First-principles data

## cubic Laves phase HfV2
rVV10 results
lattice constant a: 7.344 Å
experiment: a = 7.386 Å (cubic)

## sylvanite (AgAuTe4)
rev-vdW-DF2 results
lattice constant a: 8.949 Å
unit-cell parameter b: 4.449 Å
c: 10.233 Å
lattice angle β: 124.33 °
experiment: b = 4.478 Å (X-ray structure refinement, on the paper's own axes)

## Ta5Ge3 [I4/mcm, tetragonal]
PET-MAD (a learned potential that was trained on r2SCAN), at its own relaxed structure and not DFT's results
volume per atom: 16.5 Å³ per atom

## EuZn2P2 [P-3m1, trigonal]
B3LYP results
lattice constant a: 4.147 Å
c: 7.126 Å
experiment: a = 4.087, c = 7.008 Å (trigonal CaAl2Si2-type, 300 K, powder XRD Rietveld refinement)